ScHfZrIn [No. 129] was studied in r²SCAN, where its plasma frequency equals 2.11 eV, its Fermi velocity vF (rms) equals 2.11 ×10⁵ m/s, its resistivity–mean free path product (ρλ) equals 25.3 ×10⁻¹⁶ Ω m², its minimum plasma frequency equals 1.92 eV, its Drude plasma energy (maximum over directions) equals 2.20 eV and its resistivity–mean free path product along the best axis equals 23.6 ×10⁻¹⁶ Ω m². Mg6Ga3Sn [No. 14] was studied in r²SCAN, where its plasma frequency equals 3.96 eV, its Fermi velocity vF (rms) equals 7.22 ×10⁵ m/s, its resistivity–mean free path product (ρλ) equals 23.7 ×10⁻¹⁶ Ω m², its minimum plasma frequency equals 2.82 eV, its Drude plasma energy (maximum over directions) equals 5.04 eV and its resistivity–mean free path product along the best axis equals 15.6 ×10⁻¹⁶ Ω m². Within r²SCAN, LaNiRuB2 [No. 119] is found to have a plasma frequency of 3.68 eV, a Fermi velocity vF (rms) of 4.42 ×10⁵ m/s, a resistivity–mean free path product (ρλ) of 16.6 ×10⁻¹⁶ Ω m², a minimum plasma frequency of 3.33 eV, a Drude plasma energy (maximum over directions) of 4.29 eV and a resistivity–mean free path product along the best axis of 12.3 ×10⁻¹⁶ Ω m². Within r²SCAN, MgNi5P [No. 123] is found to have a plasma frequency of 3.36 eV, a Fermi velocity vF (rms) of 2.86 ×10⁵ m/s, a resistivity–mean free path product (ρλ) of 15.4 ×10⁻¹⁶ Ω m², a minimum plasma frequency of 3.30 eV, a Drude plasma energy (maximum over directions) of 3.46 eV and a resistivity–mean free path product along the best axis of 14.2 ×10⁻¹⁶ Ω m². Within r²SCAN, RhCu5Zn6 [No. 65] is found to have a plasma frequency of 6.24 eV, a Fermi velocity vF (rms) of 7.86 ×10⁵ m/s, a resistivity–mean free path product (ρλ) of 10.5 ×10⁻¹⁶ Ω m², a minimum plasma frequency of 5.68 eV, a Drude plasma energy (maximum over directions) of 6.65 eV and a resistivity–mean free path product along the best axis of 9.14 ×10⁻¹⁶ Ω m². As measured, TaC (Fm-3m) has a plasma energy of 7.9 eV (fit to optical phase data). Within r²SCAN, rock salt tantalum monocarbide [No. 225] is found to have a plasma frequency of 8.48 eV, a Fermi velocity vF (rms) of 10.1 ×10⁵ m/s and a resistivity–mean free path product (ρλ) of 6.96 ×10⁻¹⁶ Ω m². Within r2SCAN+U, Tl2MgCr3F12 [R-3m] is found to have a plasma frequency of 0.83 eV, a Fermi velocity vF (rms) of 1.23 ×10⁵ m/s, a resistivity–mean free path product (ρλ) of 100 ×10⁻¹⁶ Ω m², a minimum plasma frequency of 0.05 eV, a Drude plasma energy (maximum over directions) of 1.01 eV and a resistivity–mean free path product along the best axis of 67.0 ×10⁻¹⁶ Ω m². Within r²SCAN, Ca5MgCu [P4/mmm] is found to have a plasma frequency of 2.99 eV, a Fermi velocity vF (rms) of 3.28 ×10⁵ m/s, a resistivity–mean free path product (ρλ) of 20.9 ×10⁻¹⁶ Ω m², a minimum plasma frequency of 2.47 eV, a Drude plasma energy (maximum over directions) of 3.22 eV and a resistivity–mean free path product along the best axis of 19.4 ×10⁻¹⁶ Ω m². Within r²SCAN, HfFe3B2 [No. 191] is found to have a plasma frequency of 5.02 eV, a Fermi velocity vF (rms) of 4.70 ×10⁵ m/s, a resistivity–mean free path product (ρλ) of 10.0 ×10⁻¹⁶ Ω m², a minimum plasma frequency of 3.87 eV, a Drude plasma energy (maximum over directions) of 6.75 eV and a resistivity–mean free path product along the best axis of 6.76 ×10⁻¹⁶ Ω m². Within r²SCAN, Zr3NiIr2Zn3 [No. 189] is found to have a plasma frequency of 3.93 eV, a Fermi velocity vF (rms) of 3.90 ×10⁵ m/s, a resistivity–mean free path product (ρλ) of 13.6 ×10⁻¹⁶ Ω m², a minimum plasma frequency of 3.03 eV, a Drude plasma energy (maximum over directions) of 5.29 eV and a resistivity–mean free path product along the best axis of 8.51 ×10⁻¹⁶ Ω m². Within r²SCAN, Ho8Rh5C12 [C2/m] is found to have a plasma frequency of 2.30 eV, a Fermi velocity vF (rms) of 3.99 ×10⁵ m/s, a resistivity–mean free path product (ρλ) of 39.3 ×10⁻¹⁶ Ω m², a minimum plasma frequency of 1.64 eV, a Drude plasma energy (maximum over directions) of 2.81 eV and a resistivity–mean free path product along the best axis of 27.5 ×10⁻¹⁶ Ω m². Y2ScAuN [No. 123] was studied in r²SCAN, where its plasma frequency equals 2.71 eV, its Fermi velocity vF (rms) equals 3.49 ×10⁵ m/s, its resistivity–mean free path product (ρλ) equals 26.7 ×10⁻¹⁶ Ω m², its minimum plasma frequency equals 1.83 eV, its Drude plasma energy (maximum over directions) equals 3.92 eV and its resistivity–mean free path product along the best axis equals 14.3 ×10⁻¹⁶ Ω m².